DFT results

formula  symmetry  functional  remark  result  experiment
Bi3FeMo2O12  C2/c  B3LYP  in its own antiferromagnetic order  magnetic moment 0.00 μB per atom  -
Fe2B2O5  P-1  r2SCAN+U  -  lattice constant a 3.265 Å; lattice constant b 6.134 Å; lattice constant c 9.395 Å; cell angle α 104.11 degrees; cell angle β 90.67 degrees; cell angle γ 91.83 degrees  a = 3.231, b = 6.157, c = 9.355 Å (single crystal, single-crystal diffraction, on the paper's own axes)
zincblende BeSe  F-43m  optB88-vdW  -  lattice constant a 5.182 Å  a = 5.13 Å (sphalerite)
Be  P63/mmc  DFT (LDA)  without LO-TO splitting  highest zone-center phonon 715 cm⁻¹  -